* LaGaOS2 (Pca21, no. 29): BEEF-vdW calculated energy band gap 2.7 eV [lab value: LaGaOS2 (Pbcm): band gap = 3.0 eV (diffuse reflectance)]
* Ta4Cr (R-3m, no. 166), in the V4Cr lattice: vdW-DF3-opt1 D(E) averaged from about 0.2 eV below to about 0.2 eV above E_F 0.779 states/eV per atom
* Hg2Ge2P3Bi (C2, no. 5): PBEsol heat of formation 0.1 eV per atom
* TaVMoP3 (Cm, no. 8): HSE06 (remark: doubtful: it includes the strain energy of another functional's geometry) heat of formation -0.9 eV per atom